Computed values

Al2 La1 Y1 (Fm$\bar{3}$m) was studied in HSE06 (remark: doubtful), where its Fermi velocity averaged over the Fermi surface equals 6.729 10⁵ m/s.
Fe1 Ga1 (Pm$\bar{3}$m) was studied in PBEsol, where its density equals 8.970 g/cm^3, its average distance from each atom to its closest neighbor equals 2.472 Å, its lattice constant a equals 2.854 Å and its mean bond length between the Ga site and its 12 nearest neighbours equals 2.599 Å.
Within PET-OMat-S+D3(BJ) (machine-learned potential), Bi2 Ge3 O9 (P6$_3$/m) (+1% biaxial strain parallel to (0001)) is found to have a V/N of 15.3 A^3/atom. In the lab, unstrained Bi2 Ge3 O9 (P63/m) shows a volume of 14.86 Å³/atom (diffraction).
Cl4 Hf1 (P2/c) (+2% biaxial strain parallel to (001)) was studied in LDA, where its CBM effective mass equals 2.56 mₑ.